First-principles data

Task: estimate the DFT-PBE result for MnFe2Pt (space group P-6m2) (remark: doubtful).
Answer: density of states within about 0.2 eV of the Fermi level 1.195 states/eV per atom, mean Fermi velocity 2.750 10⁵ m/s, spin polarisation near the Fermi level -13.45 %, largest spin moment on one atom 2.119 μB, Drude plasma energy (mean over directions) 5.250 eV and Drude plasma energy (in the basal plane) 5.838 eV

Q: What does rev-vdW-DF2 give for hexagonal PtS₄W (space group P6̄m2) (at 1.5 GPa)?
A: The density of states within about 0.2 eV of the Fermi level is 0.546 states/eV per atom.

Task: estimate the DFT (r2SCAN) result for orthorhombic AuIn₄ (space group Ccce).
Answer: volume 25 Å³/atom

Task: estimate the DFT-PBEsol result for Ti2HgN2 (space group P4mm).
Answer: lattice constant a 3.881 Å, lattice constant c 5.300 Å, density 6.745 g/cm³, mean distance to the nearest neighbour 2.053 Å, shortest distance from Hg to its first shell of neighbours 2.307 Å and longest distance from Hg to its first shell of neighbours 2.307 Å

Q: What does DFT (r2SCAN) give for trigonal CoNiSn (space group P3m1)?
A: The density of states within about 0.2 eV of the Fermi level is 0.546 states/eV per atom, the spin polarisation near the Fermi level is -30.70 % and the largest spin moment on one atom is 1.363 μB.

Q: What does DFT-PBE give for tetragonal HfNb₂O₈Zr (space group P4̄m2) (-2% biaxial strain in the (001) plane) (remark: doubtful: the average over energy may be far from the value at the Fermi level itself, and can even change the other way)?
A: The density of states within about 0.4 eV of the Fermi level is 0.535 states/eV per atom.

Q: What does vdW-DF2 give for monoclinic C₅Ta₃W₃ (space group Cm) (remark: doubtful: it includes the strain energy of another functional's geometry)?
A: The energy of formation is -0.2 eV/atom.

Task: estimate the WC result for cubic CaZrO3 (space group Pm-3m).
Answer: calculated smallest direct gap 3.550 eV

Task: estimate the DFT (LDA) result for Al2NP (space group P3m1) (+4.5% shear strain between [0001] and [1-100]) (remark: without LO-TO splitting).
Answer: top optical phonon 655 cm-1

When unstrained ZnSe (zinc blende, F-43m) is measured, the highest zone-centre phonon is 205 cm⁻¹ (powder, 300 K, Raman scattering).
Task: estimate the DFT-PBEsol result for zinc-blende ZnSe (space group F-43m) (-3% biaxial strain in the (001) plane) (remark: without LO-TO splitting).
Answer: top optical phonon 223 cm-1

Task: estimate the DFT (LDA) result for MgCd2CoO4 (space group P3m1) (remark: not the ground state).
Answer: net moment 0.4 μB/atom

Task: estimate the hybrid DFT (HSE06) result for rhombohedral AlH₆La (space group R3̄m) (+1% biaxial strain in the (0001) plane).
Answer: calculated smallest direct gap 4.129 eV